Computed values

DFT-PBEsol predicts that the titanium bismuth antimonide Ti₂BiSb₃ (#42) (+0.5% biaxial strain in the (001) plane) has a density of electronic states g(E) within roughly 0.2 eV on either side of the Fermi level of 0.365 states/eV per atom, a strain energy per atom of 0.534 meV per atom and a ⟨σ∥⟩ (tension positive) of 0.917 GPa.

r²SCAN+rVV10 gives intermetallic Ni₂CoCuIn₈ (#89) (on the lattice of Ni2AgCuIn8) a density of electronic states g(E) within roughly 0.4 eV on either side of the Fermi level of 0.573 states/eV per atom.

hybrid DFT (HSE06) gives Ga₂Al₄As₃Bi₃ (#156) (remark: doubtful: it includes the strain energy of another functional's geometry) a formation energy per atom of -0.2 eV per atom.

DFT (r2SCAN) gives CrMo2SiN2 (P4mm) an average volume per atom of 11 Å³/atom.

hybrid DFT (HSE06) gives Ga₂AlBN₄ (#6) a calculated direct band gap of 4.184 eV.

DFT-PBEsol gives intermetallic Sr₂In (#189) an average volume per atom of 39 Å³/atom.

DFT (r2SCAN) predicts that hcp Cd (P63/mmc) (at 1.5 GPa) (remark: doubtful: the k-mesh, or the interpolation on it, may be too coarse) has an average volume per atom of 21 Å³/atom. In the lab, Cd (P63/mmc) at ambient pressure shows a volume of 21.59 Å³/atom (diffraction).

DFT (r2SCAN) gives intermetallic Au₇AgCoSn₃ (#44) a density of 14.24 g cm⁻³, a mean NN distance of 2.903 Å, an a-axis lattice constant of 4.223 Å, a length of lattice vector b of 4.281 Å, a c-axis lattice parameter of 24.53 Å and an average distance from the Co site to its 12 nearest neighbors of 2.919 Å.

DFT (LDA) predicts that PdF2-type CoF₂ (spins tetrahedral) has a density of electronic states g(E) within roughly 0.4 eV on either side of the Fermi level of 1.313 states/eV per atom, a largest atomic spin magnetic moment of 2.452 μB and a relative energy vs. the run started with all spins parallel of 45.50 meV per Co atom. Measurements on CoF2 (P42/mnm) find an ordered moment of 2.57 μB (for Co, at a low temperature).

r²SCAN+SOC gives Ti₃SiC (#63) a calculated VBM–CBM gap of 0.0 eV.

hybrid DFT (HSE06) predicts that rutile SnO2 (P42/mnm) (-1.5% biaxial strain in the (100) plane) has a calculated direct band gap of 3.092 eV, a hole effective mass (harmonic mean over directions) of 1.424 m_0, a strain energy per atom of 5.355 meV per atom and a ⟨σ∥⟩ (tension positive) of -4.535 GPa. When unstrained SnO2 (P42/mnm) is measured, the band gap is 3.5 eV (approximate).

DFT-PBEsol predicts that ordered Cs₂Sr₀.₅Ca₀.₅MgBi₂ (#1) (remark: doubtful) has a hole effective mass (harmonic mean over directions) of 1.870 m_0.

DFT (LDA) predicts that rutile GeO2 (P42/mnm) (+1% uniaxial strain along [100], other dimensions held) has a calculated VBM–CBM gap of 1.4 eV. Experiment gives unstrained GeO2 (rutile, P42/mnm) a band gap of 4.68 eV.

DFT (r2SCAN) predicts that Li₂TeF₆ (#162) (P-31m order with 33% unlike pairs) has an average volume per atom of 11 Å³/atom.

DFT (LDA) gives the cesium hafnium bromide CsHfBr₃ (#194) a formation energy per atom of -1.7 eV per atom.

mBEEF gives intermetallic UFeGa (#189) (remark: doubtful) a calculated VBM–CBM gap of 0.0 eV.

r²SCAN+D3(BJ) predicts that C₁₃H₁₆Ru (#2) (at 4 GPa) (remark: without LO-TO splitting) has a maximum zone-center phonon frequency (no LO-TO splitting) of 3249 cm⁻¹.

MGGAC predicts that In4AlP4Sb (Imm2) (at 4 GPa) (remark: doubtful) has a hole effective mass (harmonic mean over directions) of 0.305 m_0.

DFT (LDA) predicts that WMoIrCu (Pmm2) (at 20 GPa) has a density of electronic states g(E) within roughly 0.2 eV on either side of the Fermi level of 0.640 states/eV per atom and a mean magnitude of the group velocity on the Fermi surface of 4.294 10⁵ m/s.

AM05 gives Y₃AsO₆ (#148) a calculated VBM–CBM gap of 2.9 eV.

PET-MAD-S 1.6 (machine-learned potential) predicts that La₄GeAsTe₂ (#10) has a formation energy per atom of -1.7 eV per atom.

AM05 gives the scandium sodium tin sulfide ScNaSnS₄ (#74) (remark: doubtful: it includes the strain energy of another functional's geometry) a formation energy per atom of -1.2 eV per atom.

PET-OMat-S (machine-learned potential) predicts that intermetallic LaYBi₂ (#123) has an elastic stiffness coefficient c44 of 13.63 GPa, a ν_VRH of 0.288, a longitudinal wave speed cL in a polycrystal of 3.199 km s⁻¹, a polycrystalline transverse sound velocity of 1.746 km s⁻¹ and a Debye temperature (elastic) of 178.1 K.

hybrid DFT (HSE06) gives Sb2Ga2S5Se (C2) a formation energy per atom of -0.4 eV per atom.